Calculated properties

α-TeO2 (P41212) was studied in revTPSS, where its volume equals 15 Å³ per atom. Measurements on TeO2 (P41212) find a volume of 14.70 Å³/atom (diffraction).
rock-salt NaBr was studied in r²SCAN0 (remark: without LO-TO splitting), where its top zone-centre optical mode equals 138 cm^-1. Experimentally, NaBr (Fm-3m) has a highest zone-centre phonon of 135 cm⁻¹ (film, far-infrared transmission).
Mg2EuSb2 (P-3m1) was studied in RPBE, where its spin magnetic moment μ_S on the europium atom equals 6.89 μ_B.
antifluorite Na2Se (Fm-3m) was studied in HSE06+D3, where its volume equals 24 Å³ per atom. Experiment gives Na2Se (Fm-3m) a volume of 26.31 Å³/atom (diffraction).
Within RPA, C54 TiSi2 (single point on the r2SCAN geometry) (remark: from hcp Ti) is found to have a formation energy of -0.5 eV/atom. In the lab, it shows a formation enthalpy of -171 kJ/mol (solute-solvent drop calorimetry).
Within HSE06, CrB-type YSi is found to have a volume of 22 Å³ per atom.
BiTeCl (P6_3mc) was studied in vdW-DF3-opt2, where its calculated E_g^dir equals 1.13 eV. In experiments on it, the band gap is 0.77 eV (an absorption edge that doping may raise slightly, at 5 K, by infrared transmission, on thin flakes).
Ti3SiC2 MAX phase was studied in HSE06+D3, where its magnetic moment per atom equals 0.0 μB per atom.
Within LDA, rock-salt LiCl is found to have an ε_∞ of 3.18. In the lab, LiCl (Fm-3m) shows an electronic permittivity of 2.75 (optical).
Within vdW-DF2, Ce3Al (P63/mmc) is found to have a formation energy of -0.2 eV/atom. Experiment gives Ce3Al (P63/mmc) a formation enthalpy of -22 kcal/mol (298 K).
Within OFR2, fluorite CaF2 is found to have a unit-cell edge length a of 5.405 angstrom. As measured, it has a = 5.463 Å.
Within RPBE, Ta (Im-3m) is found to have a unit-cell edge length a of 3.339 angstrom. In experiments on it, a = 3.3 Å (bcc, 298 K).
Within LAK, MoNa3O4Cl (P4/nmm) is found to have a volume of 16 Å³ per atom. When MoNa3O4Cl (P4/nmm) is measured, the volume is 16.66 Å³/atom (296 K, diffraction).
Cu12Sb4S13 (I-43m) was studied in optB86b-vdW, where its formation energy equals -0.3 eV/atom. In experiments on it, the formation enthalpy is -929 kJ/mol (at 298 K, by electromotive force measurements).
Within LDA, AlTi2N (P6_3/mmc) is found to have a unit-cell edge length a of 2.941 angstrom and a lattice parameter c of 13.411 angstrom. When it is measured, a = 2.99, c = 13.61 Å.
Within revPBE, CaSiN2 (Pbca) is found to have a volume of 13 Å³ per atom. When CaSiN2 (Pbca) is measured, the volume is 12.11 Å³/atom (150 K, diffraction).
Within vdW-DF-cx, CaTi2O4-type Cr2MgO4 is found to have an incompressibility of 195 GPa. In experiments on it, the bulk modulus is 185.4 GPa (with its pressure derivative fixed at 4, by x-ray diffraction under pressure).
Pt3Tm (Pm-3m) was studied in PBE, where its formation energy equals -1.1 eV/atom. Experiment gives Pt3Tm (Pm-3m) a formation enthalpy of -364.4 kJ/mol (powder, direct synthesis calorimetry).
NdB6 (Pm-3m) was studied in PBE0, where its volume equals 10 Å³ per atom. Measurements on NdB6 (Pm-3m) find a volume of 10.05 Å³/atom (diffraction).
Within r2SCAN, InSb2Se4Br (C2/m) is found to have a volume of 29 Å³ per atom. Experimentally, InSb2Se4Br (C2/m) has a volume of 27.35 Å³/atom (293 K, diffraction).
MnCu6La4S10 (P-1) was studied in SCAN, where its calculated E_g^dir equals 1.88 eV.
Within r²SCAN+rVV10, IrEuGe3 (I4mm) (remark: in its own antiferromagnetic order) is found to have a magnetic moment per atom of 0.0 μB per atom. Experimentally, IrEuGe3 (I4mm) has a saturation moment per atom of 1.4 μB (single crystal, in a saturating field, high-field magnetization).
NiMn (P4/mmm) was studied in r2SCAN, where its cohesion energy equals 4.22 eV/atom.
Within HSE06, calomel (HgCl) is found to have a calculated energy band gap of 4.0 eV. Measurements on it find a band gap of 3.5 eV.
Within BEEF-vdW, auricupride (AuCu3) is found to have an incompressibility of 123 GPa. Experimentally, it has a bulk modulus of 152 GPa.
Within vdW-DF2, tugarinovite (MoO2) is found to have a calculated energy band gap of 0.0 eV.
GdVO4 (I41/amd) was studied in BLYP, where its elastic constant C33 equals 269 GPa, its elastic constant C44 equals 41.3 GPa and its elastic constant C66 equals 16.5 GPa.
Within HSE06, CoFe2O4 (Imma) is found to have a calculated energy band gap of 2.0 eV.
Within B3LYP, SnZr2C MAX phase is found to have a volume of 18 Å³ per atom.
Within HSEsol, covellite CuS (P63/mmc) (remark: without LO-TO splitting) is found to have a top zone-centre optical mode of 519 cm^-1. In experiments on CuS (hexagonal covellite, P63/mmc), the highest zone-centre phonon is 471 cm⁻¹ (film, Raman spectroscopy).
Nb2Bi2SrO9 (Cmc2_1) (single point on the r2SCAN geometry) was studied in G₀W₀@PBE, where its calculated energy band gap equals 3.9 eV. As measured, it has a band gap of 3.43 eV (orthorhombic).
Within r2SCAN, BaNd2ZnO5 (I4/mcm) (on the r2SCAN+D4 structure) is found to have an ε_∞ of 4.45.